W2RhZn (space group P4mm) was studied in r²SCAN, where its volumetric mass density equals 15.08 g/cm3, its energy relative to competing phases equals 61 meV per atom, its cohesive energy (E_coh) equals 5.89 eV/atom and its density of states at the Fermi energy equals 0.51 per eV per atom.
CeClF (space group P42/mmc) was studied in r²SCAN+U, where its largest atomic magnetic moment equals 1.34 Bohr magnetons, its μ_0M_s equals 0.00 T, its absolute spin polarisation at the Fermi level equals 0.00 % and its E(lowest non-FM order) − E(FM) equals -6 meV per magnetic atom.
LuNbGe (space group #62) was studied in r²SCAN, where its volumetric mass density equals 9.41 g/cm3, its cohesive energy (E_coh) equals 5.51 eV/atom and its density of states at the Fermi energy equals 0.587 per eV per atom.
Rh₂Al₂Bi (space group #51) was studied in r²SCAN+rVV10, where its average volume per atom equals 17.0 Å^3/atom.
Cu₂Zn₂MnSnO₆ (space group #6) was studied in r²SCAN+U, where its G equals 38 GPa and its elastic modulus equals 105 GPa.
Within r²SCAN, Ba₆Nb₃Mo₄O₂₁ (space group #148) is found to have a total magnetic moment per atom of 0.00 Bohr magnetons per atom.
Within HSEsol, Cs₂KNbSe₄ (space group #19) is found to have a calculated minimum direct band gap of 2.87 eV, a calculated SOC-corrected band gap of 2.84 eV, a volumetric mass density of 4.08 g/cm3 and an energy relative to competing phases of 4 meV per atom.
Within r²SCAN, MgCN₂ (space group #122) is found to have an E_f of -0.18 eV/atom. In experiments on MgCN2 (R-3m), the formation enthalpy is -252.3 kJ/mol.
Mn2FeRuO6 (space group R3) was studied in r²SCAN+U, where its largest atomic magnetic moment equals 3.93 Bohr magnetons and its μ_0M_s equals 0.22 T.
Y₂ZrN₂S₂ (space group #11) was studied in r²SCAN+rVV10, where its volumetric mass density equals 4.71 g/cm3 and its cohesive energy (E_coh) equals 6.51 eV/atom.
Within r²SCAN+rVV10, niningerite (MgS) is found to have an average volume per atom of 17.5 Å^3/atom. When it is measured, the volume is 17.61 Å³/atom (diffraction).
Within r²SCAN+rVV10, MnSnS₂ (space group #31) is found to have a calculated minimum direct band gap of 1.36 eV.